{"compound": "InHg₇S₆Cl₅", "space_group": "P1̄, no. 2", "method": "vdW-DF3-opt2", "V/N [A^3/atom]": 25.5, "experiment": "volume 25.02 Å³/atom (293 K, diffraction)"}
{"compound": "CoSb2O6", "space_group": "P42/mnm", "method": "r2SCAN+U", "V/N [A^3/atom]": 11.3, "experiment": "volume 11.14 Å³/atom (diffraction)"}